{"compound": "Cd₃BiPAs₂", "space_group": "P-6m2", "method": "MACE-MPA-0 (machine-learned potential)", "lowest zone-center optical phonon frequency (negative if imaginary) [cm⁻¹]": 17.62}
{"compound": "magnesium metasilicate (MgSiO₃)", "space_group": "Cm", "system": "+1.5% biaxial strain parallel to (100)", "method": "GGA-PBEsol", "theoretical bandgap energy [eV]": 1.7, "expt.": "unstrained MgSiO3 (enstatite, Pbca): band gap 8.8 eV (300 K, normal-incidence specular reflectance)"}
{"compound": "K4LiF5", "space_group": "R-3m", "method": "SevenNet-0 (machine-learned potential)", "lowest zone-center optical phonon frequency (negative if imaginary) [cm⁻¹]": -205.9}
{"compound": "CaCH2O3Cl", "space_group": "C2/m", "system": "-1% biaxial strain in the (001) plane", "method": "r²SCAN", "cell volume per atom [Å^3/atom]": 12, "expt.": "unstrained CaCH2O3Cl (C2/m): volume 11.88 Å³/atom (diffraction)"}
{"compound": "anatase titanium dioxide", "system": "under an applied pressure of 12 GPa", "method": "GGA-PBE", "cell volume per atom [Å^3/atom]": 11, "expt.": "TiO2 (I41/amd) at ambient pressure: volume 11.35 Å³/atom (298 K, diffraction)"}
{"compound": "SnSSe", "space_group": "P-3m1", "system": "at the lattice parameters of MoSSe", "method": "rev-vdW-DF2", "theoretical bandgap energy [eV]": 0.0, "expt.": "SnSSe (alloy, P-3m1): band gap 1.59 eV (nanostructure, diffuse reflectance)"}
{"compound": "B4 magnesium sulfide", "method": "r²SCAN", "ρ [g/cc]": 2.073, "nearest-neighbor distance averaged over all atoms [Å]": 2.446, "cell parameter a [Å]": 4.021, "lattice parameter c [Å]": 6.447, "mean S-site bond distance (CN = 4) [Å]": 2.448, "expt.": "MgS (Fm-3m): density 2.66 g/cm³ (calculated from X-ray cell)"}
{"compound": "rutile tin dioxide", "method": "PW91", "remark": "without LO-TO splitting", "highest Γ-point phonon frequency [cm⁻¹]": 723, "expt.": "highest zone-centre phonon 777 cm⁻¹ (rutile, single crystal, B2g mode)"}
{"compound": "Pt₄C", "space_group": "Pm-3m", "method": "r²SCAN", "density of states at the Fermi energy [states/eV per atom]": 0.939}
{"compound": "Al3PAs2", "space_group": "P3m1", "method": "PBE+D3(BJ)", "hole conductivity effective mass (directional harmonic mean) [m_e]": 0.279, "Voigt–Reuss–Hill shear modulus [GPa]": 43.81, "Young's modulus (Voigt–Reuss–Hill average) [GPa]": 110.5, "c11 [GPa]": 144.0, "c12 [GPa]": 48.04}
{"compound": "CsCl-type ScRh", "method": "GGA-PBEsol", "longitudinal sound velocity v_l (polycrystalline) [km/s]": 5.509, "v_t (polycrystal) [km/s]": 2.745, "Debye temperature from elastic constants [K]": 362.5, "expt.": "Debye temperature 409 K (CsCl type, calorimetric, extrapolated to 0 K)"}
{"compound": "Li2TaNbO6", "space_group": "Pmm2", "method": "GGA-PBE", "cell volume per atom [Å^3/atom]": 13}